Simulation summary

a search for hops corrected in HSE06 (with a learned potential, which alone relaxed some or all structures) gives pyrochlore Dy₂Sn₂O₇ (ion: Cu, by: interstitial, directions: 1) a migration barrier for interstitial Cu along the easiest path, by HSE06 of 1.79 eV. r²SCAN predicts that AgIn₅Hf₂(BO₃)₈ in P6₃/m has a bulk modulus of 141 GPa. r²SCAN gives Mn2Pt2SbSe in P-4m2 a largest atomic moment of 4.21 μB, a magnetisation of 0.90 T, a size of the spin polarisation at Fermi level of 67 % and a lead of parallel spins over the best other order of 68 meV per magnetic atom. HSE06 predicts that ReSiB in I4mm has a theoretical band gap of 0.00 eV. HSE06+D3 gives InSnI₃ in R3̄ a theoretical band gap of 1.56 eV. r²SCAN gives the YHf₂ZrN₄ (210) surface in P2₁/m a work function of 1.77 eV. PBEsol gives InGa2AlO6 in C2/m a shear modulus of 64 GPa and a Young's modulus of 166 GPa. r²SCAN predicts that Ca₁₅Pd(O₂)₁₆ in I4/mmm has a magnetic moment of 0.00 μB per atom. r2SCAN+rVV10 predicts that CdInAlGeN₄ in Pc has a formation energy of -0.54 eV per atom. HSE06 predicts that Tm₂O₃ in Ia3̄ has a volume of 14.0 Å³ per atom. As measured, it has a volume of 14.43 Å³/atom (diffraction). r²SCAN predicts that Rh2ZnGe in Fm-3m has a formation energy of -0.52 eV per atom. RPBE predicts that the WAlGe (0001) surface in P3₂12 (slab: large) has an adsorption energy of C by RPBE of 2.12 eV, an adsorption energy of O by RPBE of -1.38 eV and an adsorption energy of C less that of O by RPBE of 3.50 eV. r²SCAN predicts that PbMg₂O₄ in Fd3̄m has a density of 6.37 g/cm³, an energy above competing phases of -1 meV/atom and a cohesive energy of 4.64 eV/atom. r²SCAN gives BaCaBe₄N₄ in P4/nbm an electronic permittivity by r2SCAN of 5.00. r²SCAN predicts that Sr₂CuVO₆ in Fm3̄m has a formation energy of -2.40 eV per atom. r2SCAN+rVV10 gives Rb3Ga13As10 in Pm-3 a formation energy of -0.38 eV per atom.